Computed values

## Li2MoO3(TeO3) (space group P21/c)
SCAN results
unit-cell parameter a: 5.366 Å
b-axis length: 13.009 Å
lattice parameter c: 8.418 Å
∠(a, c): 124.56 deg

## calcite-type BFeO3
r2SCAN results
unit-cell parameter a: 4.624 Å
lattice parameter c: 14.487 Å
experimental value: a = 4.626, c = 14.493 Å (rhombohedral calcite structure, single crystal)

## tetragonal AuBr3Cs perovskite
r2SCAN-L results
unit-cell parameter a: 7.808 Å
lattice parameter c: 11.476 Å
experimental value: a = 7.787 Å (tetragonal distorted perovskite, single crystal, 298 K, single-crystal X-ray diffraction)

## BaGa4Se7 (space group Pc)
BLYP results
unit-cell parameter a: 7.936 Å
b-axis length: 6.866 Å
lattice parameter c: 15.518 Å
∠(a, c): 120.73 deg
experimental value: a = 7.625, b = 6.511, c = 14.702 Å (X-ray diffraction, on the paper's own axes)

## tetragonal zircon BiO4V
AM05 results
unit-cell parameter a: 7.330 Å
lattice parameter c: 6.405 Å
experimental value: a = 7.303, c = 6.458 Å (dreyerite, zircon type)

## half-Heusler CdLiP (space group F-43m)
optB88-vdW results
unit-cell parameter a: 6.114 Å
experimental value: a = 6.1 Å (MgAgAs type)

## Ba3NiO9Ta2 (space group P-3m1)
HSE06 results
unit-cell parameter a: 5.754 Å
lattice parameter c: 7.081 Å
experimental value: a = 5.755, c = 7.075 Å (1:2 ordered hexagonal perovskite)

## orthorhombic LaScO3 (space group Pnma)
BLYP results
unit-cell parameter a: 5.903 Å
b-axis length: 8.229 Å
lattice parameter c: 5.751 Å
experimental value: a = 5.794, b = 8.095, c = 5.678 Å (295 K, on the paper's own axes)